Simulation summary

- BaCaO4 (space group No. 65), 1 + 1 superlattice: DFT (r2SCAN) atomic volume 14.6 Å3/atom
- Zn2SiGeP4 (space group Pc), 2 + 2 superlattice: DFT (r2SCAN) atomic volume 19.6 Å3/atom
- ScAg4Sn (space group No. 216): DFT (PBEsol) atomic volume 19.0 Å3/atom
- ZrCoGe (space group No. 62): r2SCAN+rVV10 atomic volume 15.2 Å3/atom
- Ti4MoCo3 (space group No. 123): PET-OMat-S (machine-learned potential) atomic volume 13.9 Å3/atom
- LaCmCl6 (space group No. 174): DFT (PBEsol) atomic volume 24.8 Å3/atom
- MgAlY6C2 (space group No. 123), 1 + 1 superlattice: MACE-MPA-0 (machine-learned potential) atomic volume 23.7 Å3/atom
- tin antimonide (space group No. 53), 4 + 4 superlattice: DFT (PBEsol) atomic volume 27.6 Å3/atom; vs experimental value: SnSb (Fm-3m): volume = 28.79 Å³/atom (diffraction)
- TaNbSe2S2 (space group Pm), 2 + 2 superlattice: r2SCAN+D3(BJ) atomic volume 20.9 Å3/atom
- Hf2Ru2SiGe (space group No. 187), 2 + 2 superlattice: DFT (r2SCAN) atomic volume 16.2 Å3/atom
- BeMgCdSSe2 (space group No. 25), 1 + 1 superlattice: PET-OMat-S (machine-learned potential) atomic volume 23.1 Å3/atom
- BeAlGaTe4 (space group No. 82), 1 + 1 superlattice: BEEF-vdW atomic volume 29.9 Å3/atom
- Ca2Mn2SbAsH2 (space group No. 11), 2 + 2 superlattice: DFT (PBEsol) (remark: not the ground state) atomic volume 15.6 Å3/atom
- LaScPd2In2 (space group No. 164): PET-OMAD-S (machine-learned potential) atomic volume 21.6 Å3/atom
- LaCoInGaBi (space group No. 47), 1 + 1 superlattice: PET-OMat-S (machine-learned potential) atomic volume 24.7 Å3/atom
- Cu2SiGeAs2Te2 (space group No. 160), 2 + 2 superlattice: PET-OMat-S (machine-learned potential) atomic volume 24.8 Å3/atom